Computed values

VHfTaC3 [P3m1, trigonal], (0001) biaxial strain, ε = +1.5% by DFT (PBE) -> out-of-plane strain ε⊥ for the (0001) orientation -0.883 %
1T-HfS2 [P-3m1, trigonal] by HSE06@PBE -> calculated energy gap 1.75 eV [lab value: band gap 2.01 eV (CdI2-type layered hexagonal, single crystal, 300 K, optical absorption)]
quartz-type GeO2, (10-10) biaxial strain, ε = +2% by mBJ (remark: doubtful) -> harmonic average of the effective mass of holes over crystal directions 7.274 mₑ
Hf2ZrSnO8 [C2/m, monoclinic] by DFT (PBEsol) (remark: doubtful) -> harmonic average of the effective mass of holes over crystal directions 0.903 mₑ
InGaP2 [P3m1], +4.5% biaxial strain in the (0001) plane, other dimensions held by vdW-DF -> total energy per atom referenced to zero strain 38.96 meV atom⁻¹, average in-plane normal stress (+ tensile, − compressive) 4.906 GPa
CsPbClBr2 [P4/mmm, tetragonal], -3% [100] uniaxial strain by PET-OMAD-S (machine-learned potential) -> total energy per atom referenced to zero strain 6.314 meV atom⁻¹, σ_uniaxial (tensile > 0) -1.818 GPa
LuCoMnO4 [R3m], -3% biaxial strain in the (0001) plane by PET-OMat-S (machine-learned potential) -> total energy per atom referenced to zero strain 18.66 meV atom⁻¹, average in-plane normal stress (+ tensile, − compressive) -8.365 GPa
Ga4AlBi5 [I-4, tetragonal], lattice parameters set to Ga4AlSb5 values by DFT (PBEsol) (remark: doubtful) -> electronic density of states near the Fermi level (within about 0.2 eV) 0.035 states/eV per atom
SnSi3O8 [P3, trigonal], (0001) biaxial strain, ε = -1.5% by DFT (PBEsol) -> volume per atom 17.2 Å³/atom
Ag9Sn5 [P3m1, trigonal] by DFT (PBEsol) -> electronic density of states near the Fermi level (within about 0.4 eV) 0.364 states/eV per atom
LuNbO4 [P21] by DFT (r2SCAN) (remark: doubtful) -> harmonic average of the effective mass of holes over crystal directions 2.288 mₑ
InGa2PBi2 [I-4m2], -1.5% biaxial strain in the (001) plane by DFT (LDA) (remark: doubtful: the average over energy may be far from the value at the Fermi level itself, and can even change the other way) -> electronic density of states near the Fermi level (within about 0.2 eV) 0.167 states/eV per atom
WSe3 [P6/mmm, hexagonal] by DFT (r2SCAN) -> electronic density of states near the Fermi level (within about 0.4 eV) 0.661 states/eV per atom
L10 MnPd by DFT (PBE) -> volume per atom 14.8 Å³/atom [lab value: volume 14.84 Å³/atom (diffraction)]
VNbSe4 [Cmmm], +2% biaxial strain in the (001) plane, other dimensions held by DFT (PBEsol) -> electronic density of states near the Fermi level (within about 0.2 eV) 0.747 states/eV per atom, spin polarization P close to the Fermi level 19.04 %, largest local magnetic moment (spin contribution) 0.667 μ_B, total energy per atom referenced to zero strain 10.92 meV atom⁻¹, average in-plane normal stress (+ tensile, − compressive) 3.959 GPa
BaSrTiSnO6 [P4mm, tetragonal] by revTPSS (remark: doubtful) -> electron band mass 0.66 mₑ
Ga4P3Sb [Amm2] by DFT (LDA) -> heat of formation -0.27 eV/atom
WMo3S8 [Imm2, orthorhombic], (010) biaxial strain, ε = -1% by PBE+D3(BJ) -> distance from S to its farthest first-shell neighbor 2.399 angstrom, out-of-plane strain ε⊥ for the (010) orientation 0.346 %
PtCu2 [C2/m], +1% biaxial strain in the (001) plane by DFT (PBE) -> a 11.53 angstrom, unit cell dimension b 2.751 angstrom, unit-cell edge length c 5.272 angstrom, D_calc 13.22 g/cc, average nearest-neighbour interatomic distance 2.582 angstrom, smallest first-neighbour distance of copper 2.553 angstrom
YScGa4N6 [Cm], -1.6% biaxial strain in the (100) plane by B3LYP -> calculated direct gap Eg,dir 4.377 eV
As2Sb2S3Te3 [Cm, monoclinic] by DFT (LDA) -> heat of formation -0.11 eV/atom
HfZrSi2O8 [Immm, orthorhombic] by DFT (PBEsol) -> electron band mass 0.56 mₑ
NaLiMn2O4 [Pmm2] by DFT (PBEsol) -> magnetic moment per atom 1.00 Bohr magnetons per atom
WGePbO6 [P2, monoclinic] by DFT (PBEsol) -> electron band mass 1.39 mₑ